Calculations on Sr3Al2O6 (tristrontium aluminate) [No. 139] with vdW-DF-cx yield a cell volume per atom of 13.0 Å³ per atom.

With DFT-HSE06, we obtain for In4GaP2As3 [No. 44] (+3% biaxial strain in the (001) plane) a cell volume per atom of 26.9 Å³ per atom.

With DFT-PBEsol, we obtain for ZrHf3C4 [No. 187] a cell volume per atom of 12.3 Å³ per atom.

Calculations on GaBaN [No. 129] with MACE-MPA-0 (machine-learned potential) yield a cell volume per atom of 22.7 Å³ per atom.

Calculations on Pt5LaP [No. 123] with DFT (LDA) yield a cell volume per atom of 16.6 Å³ per atom.

With DFT-PBEsol, we obtain for Ti2ZrScSb2 [No. 107] a cell volume per atom of 20.1 Å³ per atom.

With WC, we obtain for PdSrH6 [No. 166] (-2.25% uniaxial strain along [0001]) a cell volume per atom of 9.6 Å³ per atom.

With PET-OMAD-S (machine-learned potential), we obtain for La2Pd2GaAs [P-6m2] a cell volume per atom of 22.1 Å³ per atom.

With MACE-MPA-0 (machine-learned potential), we obtain for ReFe3TiSc [No. 160] (remark: not the ground state) a cell volume per atom of 14.4 Å³ per atom.

Calculations on AlCuTi4N2 [No. 187] with DFT-PBEsol yield a cell volume per atom of 12.5 Å³ per atom.

With DFT-r2SCAN, we obtain for Al2GaInSb4 [No. 38] a cell volume per atom of 30.7 Å³ per atom.

Calculations on Ni2P (dinickel phosphide) [No. 189] with DFT (LDA) yield a cell volume per atom of 10.5 Å³ per atom. As measured, it has a volume of 11.17 Å³/atom (diffraction).

With r2SCAN+rVV10, we obtain for MoTaSe2Te2 [No. 156] a cell volume per atom of 24.0 Å³ per atom.

With r2SCAN+SOC, we obtain for TaMo4 [I4/m] (+3.6% biaxial strain in the (001) plane) a cell volume per atom of 16.8 Å³ per atom.

Calculations on Hg4SSe2Te [No. 115] with DFT-PBEsol yield a cell volume per atom of 29.3 Å³ per atom.

Calculations on SnH [No. 164] with r2SCAN+rVV10 yield a cell volume per atom of 23.0 Å³ per atom.

With DFT-HSE06, we obtain for Au4SnSiBi4 [Pm] a cell volume per atom of 26.3 Å³ per atom.

With PET-OMAD-S (machine-learned potential), we obtain for rock-salt scandium nitride [No. 225] a cell volume per atom of 11.1 Å³ per atom. As measured, ScN (Fm-3m) has a volume of 10.94 Å³/atom (diffraction).

Calculations on Ag2In2Se3S [Pm] with DFT-PBEsol yield a cell volume per atom of 26.6 Å³ per atom.

With DFT-PBEsol, we obtain for In5ZnHf2Li4 [No. 139] a cell volume per atom of 18.2 Å³ per atom.

With DFT-r2SCAN, we obtain for C3Si4Ge7 [No. 160] a cell volume per atom of 17.3 Å³ per atom.

With DFT-PBEsol, we obtain for SnGe5 [No. 156] (at 6 GPa) a cell volume per atom of 22.8 Å³ per atom.

With HSE06+D3(BJ), we obtain for Ti4AsPS4 [No. 10] a cell volume per atom of 16.8 Å³ per atom.

With MS-PBEl, we obtain for ZnBaGe3 [No. 107] a cell volume per atom of 22.6 Å³ per atom.

With DFT-PBEsol, we obtain for hexagonal diamond Si [P63/mmc] (-1% biaxial strain in the (11-20) plane) a cell volume per atom of 19.7 Å³ per atom. In experiments on unstrained Si (Fd-3m), the volume is 20.02 Å³/atom (diffraction).

Calculations on PbAgLiF6 [No. 149] with DFT-r2SCAN yield a cell volume per atom of 14.1 Å³ per atom.

Calculations on SnIrTe [No. 14] with SevenNet-0+D3(BJ) (machine-learned potential) yield a cell volume per atom of 22.1 Å³ per atom.

Calculations on SnAu5 [No. 155] (+0.75% uniaxial strain along [0001]) with HISS yield a cell volume per atom of 18.3 Å³ per atom. Experimentally, unstrained SnAu5 (R32) has a volume of 17.88 Å³/atom (diffraction).

Calculations on PbGe8Si3 [No. 156] (at 1 GPa) with PET-OMAD-S (machine-learned potential) yield a cell volume per atom of 22.9 Å³ per atom.

Calculations on AuPt [No. 164] with DFT-PBEsol yield a cell volume per atom of 16.0 Å³ per atom.

Calculations on InAgPdPt [No. 47] with vdW-DF2 yield a cell volume per atom of 19.1 Å³ per atom.

With DFT-r2SCAN, we obtain for ScLiK2I2Br4 [No. 87] (-0.75% biaxial strain in the (110) plane) a cell volume per atom of 31.9 Å³ per atom.